First-principles data

rhombohedral AlGaN₂ in R3m by DFT (r2SCAN) (remark: without LO-TO splitting) -> ω_max(Γ) 726 cm⁻¹
cubic KGeI₃ by PET-MAD-S 1.6 (machine-learned potential) (remark: without LO-TO splitting) -> ω_max(Γ) 60 cm⁻¹
cubic PbIn in Pm3̄m by PET-OMAD-S (machine-learned potential) (remark: without LO-TO splitting) -> ω_max(Γ) 79 cm⁻¹
1T-TiSe₂ by DFT (LDA) (remark: without LO-TO splitting) -> ω_max(Γ) 315 cm⁻¹
cubic Al₃S₄ in Fd3̄m by vdW-DF-C09 (remark: without LO-TO splitting) -> ω_max(Γ) 399 cm⁻¹
hexagonal CuRb₄SbBr₃ in P6̄m2 by PET-OMat-S (machine-learned potential) (remark: without LO-TO splitting) -> ω_max(Γ) 363 cm⁻¹
cubic TiPbLiH₆ in F4̄3m by PET-OMat-S (machine-learned potential) (remark: without LO-TO splitting) -> ω_max(Γ) 1562 cm⁻¹
antifluorite Li₂Te in Fm3̄m, at p = 6 GPa by DFT-PBE (remark: without LO-TO splitting) -> ω_max(Γ) 367 cm⁻¹
trigonal Sn₃Se₂Te in P3̄m1, (0001) in-plane biaxial strain of +0.75% by DFT-PBE (remark: without LO-TO splitting) -> ω_max(Γ) 144 cm⁻¹
orthorhombic InAl₃P₄ in Amm2, uniaxially strained by +2.25% along [100] by DFT-PBE (remark: without LO-TO splitting) -> ω_max(Γ) 420 cm⁻¹
orthorhombic WVHf in Imma by SevenNet-0 (machine-learned potential) (remark: without LO-TO splitting) -> ω_max(Γ) 150 cm⁻¹
cubic SnIn₂Li in Fm3̄m by DFT-PBEsol (remark: without LO-TO splitting) -> ω_max(Γ) 174 cm⁻¹
WMoS4, sheet, -1% biaxial strain in its plane by DFT-PBE (remark: without LO-TO splitting) -> ω_max(Γ) 452 cm⁻¹
GaP by optB88-vdW (remark: without LO-TO splitting) -> ω_max(Γ) 342 cm⁻¹; vs observed: highest zone-centre phonon 365 cm⁻¹ (zincblende, quoted experimental phonon frequency)
GeZr2O6 in C222, on the lattice of GeTi2O6 by DFT-PBE (remark: without LO-TO splitting) -> ω_max(Γ) 1067 cm⁻¹
trigonal AlScCu₂O₄ in P3̄m1 by MACE-MPA-0 (machine-learned potential) (remark: without LO-TO splitting) -> ω_max(Γ) 727 cm⁻¹
Ga3PAs2 in I-4m2 by DFT-PBEsol (remark: without LO-TO splitting) -> ω_max(Γ) 347 cm⁻¹
tetragonal Nb₃TiCN₃ in P4/mmm by PET-OMat-S (machine-learned potential) (remark: without LO-TO splitting) -> ω_max(Γ) 553 cm⁻¹
CoNi4Si10 in I4/mmm by SevenNet-l3i5 (machine-learned potential) (remark: without LO-TO splitting) -> ω_max(Γ) 371 cm⁻¹
trigonal Zn₂STe in P3m1 by MACE-MPA-0 (machine-learned potential) (remark: without LO-TO splitting) -> ω_max(Γ) 259 cm⁻¹
trigonal SnSi₅C₆ in P3m1 by SevenNet-l3i5 (machine-learned potential) (remark: without LO-TO splitting) -> ω_max(Γ) 882 cm⁻¹
white tin (Sn) by GFN1-xTB (tight binding) (remark: without LO-TO splitting) -> ω_max(Γ) 209 cm⁻¹; vs observed: highest zone-centre phonon 126.6 cm⁻¹ (β-Sn, Γ5 mode, zero-pressure value of fit to pressure data, Raman spectroscopy)
hexagonal Ga₂Sr in P6/mmm by DFT (r2SCAN) (remark: without LO-TO splitting) -> ω_max(Γ) 221 cm⁻¹
orthorhombic PbTiSr₂O₆ in Amm2 by DFT-PBE (remark: without LO-TO splitting) -> ω_max(Γ) 693 cm⁻¹
Zr2Ti3 in R-3m by PET-OMat-S (machine-learned potential) (remark: without LO-TO splitting) -> ω_max(Γ) 182 cm⁻¹
cubic LiCu₂Lu in Fm3̄m by DFT-PBEsol (remark: without LO-TO splitting) -> ω_max(Γ) 341 cm⁻¹
PbCaO2 in Pmma by DFT-PBE (remark: without LO-TO splitting) -> ω_max(Γ) 306 cm⁻¹
orthorhombic Zr₂HfSiO₈ in Amm2 by MACE-MPA-0 (machine-learned potential) (remark: without LO-TO splitting) -> ω_max(Γ) 824 cm⁻¹
rhombohedral ZnK₄P₂ in R3̄m, in the unit cell of K₄CdP₂ by PET-OMat-S (machine-learned potential) (remark: without LO-TO splitting) -> ω_max(Γ) 378 cm⁻¹; vs observed: unstrained ZnK4P2 (R-3m): highest zone-centre phonon 415 cm⁻¹ (powder, far-infrared absorption)
tetragonal PdCoSi₄ in I4₁/amd by MACE-MPA-0 (machine-learned potential) (remark: without LO-TO splitting) -> ω_max(Γ) 363 cm⁻¹
orthorhombic GeSiO₄ in Cmmm, uniaxially strained by -1.2% along [001] by DFT-PBEsol (remark: without LO-TO splitting) -> ω_max(Γ) 875 cm⁻¹
tetragonal AlCo₂Y₂As in P4mm by PET-OMat-S (machine-learned potential) (remark: without LO-TO splitting) -> ω_max(Γ) 335 cm⁻¹